{"compound": "Ti3PtCo2", "space_group": "P4/mmm", "method": "r2SCAN", "net spin moment [Bohr magnetons per atom]": 0.3}
{"compound": "cubic NbCo₂Zn", "space_group": "Fm-3m", "system": "+1.2% isotropic strain within the (001) plane", "method": "r2SCAN", "net spin moment [Bohr magnetons per atom]": 0.3}
{"compound": "cubic MnSnF₆", "space_group": "Fm-3m", "method": "PBEsol", "remark": "not the ground state", "net spin moment [Bohr magnetons per atom]": 0.6}
{"compound": "PtNi5", "space_group": "P-6m2", "system": "-0.75% biaxial strain in the (0001) plane", "method": "MS-B86bl", "net spin moment [Bohr magnetons per atom]": 0.7}
{"compound": "rhombohedral Co₂GaBiO₆", "space_group": "R3", "method": "LDA", "remark": "not the ground state", "net spin moment [Bohr magnetons per atom]": 0.3}
{"compound": "tetragonal Sc₂MnAgC", "space_group": "P4/mmm", "system": "uniaxial strain ε = +1.5% along [001]", "method": "PBEsol", "net spin moment [Bohr magnetons per atom]": 0.0}
{"compound": "rhombohedral BFO", "system": "+1% isotropic strain within the (10-10) plane", "measured": "BiFeO3 (perovskite): saturation moment per atom 0.01 μB (in a saturating field, 5 K, weak ferromagnetism of canted antiferromagnet, epitaxial film, SQUID magnetometry)", "method": "MS-B86bl", "net spin moment [Bohr magnetons per atom]": 0.0}
{"compound": "CoNi2Cu", "space_group": "P4/mmm", "method": "LDA", "net spin moment [Bohr magnetons per atom]": 0.7}
{"compound": "ilmenite MnIrO₃", "method": "SCAN", "remark": "not the ground state", "net spin moment [Bohr magnetons per atom]": 0.0}
{"compound": "hexagonal vanadium disulfide (VS₂)", "space_group": "P6₃mc", "method": "BEEF-vdW", "remark": "doubtful: it relaxed to a cell whose proportions differ from the given one's by over 8%", "net spin moment [Bohr magnetons per atom]": 0.2}
{"compound": "GdAu2Si2", "space_group": "I4/mmm", "method": "PBEsol+SOC", "net spin moment [Bohr magnetons per atom]": 1.4}
{"compound": "FeCo2Ga4", "space_group": "I4/mmm", "method": "HISS", "remark": "doubtful: the cell isn't fully relaxed", "net spin moment [Bohr magnetons per atom]": 0.8}
{"compound": "Cu3Au-type Pt₃Ni", "method": "LDA", "net spin moment [Bohr magnetons per atom]": 0.2}
{"compound": "tetragonal FeBi₂", "space_group": "I4/mcm", "method": "r2SCAN", "net spin moment [Bohr magnetons per atom]": 0.9}
{"compound": "CuCrSe2", "space_group": "R3m", "system": "at 15 GPa", "method": "HSE06", "net spin moment [Bohr magnetons per atom]": 0.8}
{"compound": "L12-ordered CoPt₃", "measured": "saturation moment per atom 0.7 μB", "method": "HSE06", "net spin moment [Bohr magnetons per atom]": 0.7}
{"compound": "tetragonal FeCo₂Ge", "space_group": "P4/mmm", "measured": "FeCo2Ge (L2_1, Fm-3m): saturation moment per atom 1.43 μB", "method": "LDA", "net spin moment [Bohr magnetons per atom]": 1.2}
{"compound": "rhombohedral CdRhF₆", "space_group": "R-3", "method": "LDA", "net spin moment [Bohr magnetons per atom]": 0.1}
{"compound": "tetragonal Ba₂CrO₄", "space_group": "I4/mmm", "method": "PBEsol+SOC", "net spin moment [Bohr magnetons per atom]": 0.3}
{"compound": "trigonal V₂ZrS₅Te", "space_group": "P3m1", "method": "rVV10", "net spin moment [Bohr magnetons per atom]": 0.2}
{"compound": "orthorhombic V₃Cu₅", "space_group": "Amm2", "method": "r²SCAN+D3(BJ)", "remark": "doubtful", "net spin moment [Bohr magnetons per atom]": 0.4}
{"compound": "NiAu", "space_group": "P4/nmm", "system": "at 8 GPa", "method": "r2SCAN", "net spin moment [Bohr magnetons per atom]": 0.3}
{"compound": "tetragonal VMoTaO₆", "space_group": "P4₂nm", "method": "r²SCAN+rVV10", "remark": "not the ground state", "net spin moment [Bohr magnetons per atom]": 0.4}
{"compound": "orthorhombic CuAlF₅", "space_group": "Immm", "method": "r2SCAN", "net spin moment [Bohr magnetons per atom]": 0.1}
{"compound": "Ni2ZrTiO6", "space_group": "R3", "method": "PBEsol+SOC", "net spin moment [Bohr magnetons per atom]": 0.4}
{"compound": "MgTi2Sn", "space_group": "P4/mmm", "system": "on the lattice of MgSc2Sn", "method": "WC", "remark": "doubtful", "net spin moment [Bohr magnetons per atom]": 0.0}
{"compound": "monoclinic VF₂Cl₂", "space_group": "P2/c", "method": "MS1", "net spin moment [Bohr magnetons per atom]": 0.2}
{"compound": "BaSrCrTaO6", "space_group": "F-43m", "system": "at 6 GPa", "method": "mTASK", "remark": "not the ground state", "net spin moment [Bohr magnetons per atom]": 0.3}
{"compound": "TiVBr6", "space_group": "P-31m", "method": "LDA", "net spin moment [Bohr magnetons per atom]": 0.0}
{"compound": "Ba2Fe2OS2F2", "space_group": "I4/mmm", "method": "PBEsol", "net spin moment [Bohr magnetons per atom]": 0.8}
{"compound": "tetragonal AgNi₂VS₄", "space_group": "P-42m", "system": "uniaxial strain ε = +2.4% along [110]", "method": "optB86b-vdW", "net spin moment [Bohr magnetons per atom]": 0.2}
{"compound": "Co4Mn3Fe", "space_group": "Im-3m", "method": "LDA", "net spin moment [Bohr magnetons per atom]": 2.1}